We ran PBE on ZrWNi [Imma] (antiferromagnetic order between adjacent (001) planes) and found that its atomic volume is 16.5 Å3/atom. When LiTaO3 (lithium tantalate) [R-3c] (+1.5% isotropic strain within the (0001) plane) is calculated with r2SCAN, the atomic volume is 10.8 Å3/atom. When unstrained LiTaO3 (R3c) is measured, the volume is 10.56 Å³/atom (diffraction). We ran PBE on W2N (ditungsten nitride) [P-31m] and found that its atomic volume is 12.5 Å3/atom. When Hf3TiO8 [Cmmm] is calculated with SevenNet-0 (machine-learned potential), the atomic volume is 12.2 Å3/atom. When Sn3CdMgSe5 [Cm] is calculated with PET-MAD-S 1.6 (machine-learned potential), the atomic volume is 25.4 Å3/atom. When TiCu [P-6m2] is calculated with r2SCAN, the atomic volume is 14.1 Å3/atom. As measured, TiCu (P4/mmm) has a volume of 14.08 Å³/atom (diffraction). We ran PBEsol on TaVWC2 [R3m] and found that its atomic volume is 11.3 Å3/atom. When Cd2ZnO3 [Imm2] is calculated with PBE, the atomic volume is 15.2 Å3/atom. When Hf5Al2C3 [R-3m] is calculated with PET-OMat-S (machine-learned potential), the atomic volume is 15.9 Å3/atom. When InTe (indium monotelluride) [P63/mmc] (-1.2% isotropic strain within the (0001) plane) is calculated with PBE+D3(BJ), the atomic volume is 34.7 Å3/atom. Measurements on unstrained InTe (Fm-3m) find a volume of 29.22 Å³/atom (diffraction). We ran PBEsol on BiNiO3 (bismuth nickelate) [R3c] (+1.6% isotropic strain within the (0001) plane) and found that its atomic volume is 11.3 Å3/atom. We ran PET-OMAD-S (machine-learned potential) on AlH3 (alane) [R-3c] (-1.5% isotropic strain within the (10-10) plane) and found that its atomic volume is 7.8 Å3/atom. Experimentally, unstrained AlH3 (Pnnm) has a volume of 9.52 Å³/atom (293 K, diffraction). When ordered Sn0.125Si0.375Ge0.5 [Amm2] (-2.4% isotropic strain within the (010) plane) is calculated with GFN1-xTB (tight binding), the atomic volume is 23.5 Å3/atom. When In4Te2SeS [Pm] is calculated with MACE-MPA-0 (machine-learned potential), the atomic volume is 31.3 Å3/atom. We ran PBEsol on CdHgZnTe3 [Imm2] (-1.5% isotropic strain within the (001) plane) and found that its atomic volume is 31.6 Å3/atom. We ran PBEsol on rock-salt CdS [Fm-3m] and found that its atomic volume is 19.8 Å3/atom. Measurements on CdS (F-43m) find a volume of 24.81 Å³/atom (diffraction). When B2 MgAg (at 4 GPa) is calculated with PET-OMAD-S (machine-learned potential), the atomic volume is 16.7 Å3/atom. Experimentally, MgAg (Pm-3m) at ambient pressure has a volume of 16.85 Å³/atom (diffraction). When GaAlPSb [Pmm2] is calculated with SevenNet-0 (machine-learned potential), the atomic volume is 24.9 Å3/atom. When ordered GaP0.4As0.6 [R3m] is calculated with PBEsol, the atomic volume is 21.6 Å3/atom. When MoReS2Se2 [P3m1] is calculated with PBE+D3(BJ), the atomic volume is 18.1 Å3/atom. When HfGeSi4N8 [R3m] is calculated with PET-OMAD-S (machine-learned potential), the atomic volume is 9.4 Å3/atom. We ran PET-OMat-S (machine-learned potential) on LuScFe4O8 [C2/m] (remark: not the ground state) and found that its atomic volume is 12.4 Å3/atom. When CsCl-type AgSc is calculated with revPBE, the atomic volume is 20.9 Å3/atom. In the lab, it shows a volume of 19.86 Å³/atom (diffraction). When MgAgZn2 [Fm-3m] is calculated with PBEsol, the atomic volume is 15.8 Å3/atom. When ZnCdV2O7 [C2] (ordered C2 structure with 33% unlike-atom pairs) is calculated with PET-OMAD-S (machine-learned potential) (remark: doubtful), the atomic volume is 13.1 Å3/atom. When half-Heusler ZrNiSn [F-43m] (-2% biaxial strain in the (001) plane) is calculated with LDA, the atomic volume is 17.6 Å3/atom. When unstrained ZrNiSn (F-43m) is measured, the volume is 19.04 Å³/atom (diffraction). We ran PBE+U on Eu3AlO4F [I4/mcm] and found that its atomic volume is 14.6 Å3/atom. We ran PBEsol on TiTa2NbC4 [Cm] (+1.5% biaxial strain in the (010) plane) and found that its atomic volume is 11.0 Å3/atom. We ran GFN1-xTB (tight binding) on Si7C6Ge [R3m] (at 6 GPa) and found that its atomic volume is 12.4 Å3/atom. When Cu2O (copper(I) oxide) [Pn-3m] (-1.2% isotropic strain within the (001) plane) is calculated with r2SCAN, the atomic volume is 12.8 Å3/atom. Measurements on unstrained Cu2O (Pn-3m) find a volume of 12.96 Å³/atom (diffraction). We ran PBEsol on HfNb3O8 [Immm] (-0.8% biaxial strain in the (001) plane) and found that its atomic volume is 11.7 Å3/atom. We ran PBEsol on SmMn2Si2 [I4/mmm] (-1% isotropic strain within the (001) plane) and found that its atomic volume is 15.5 Å3/atom.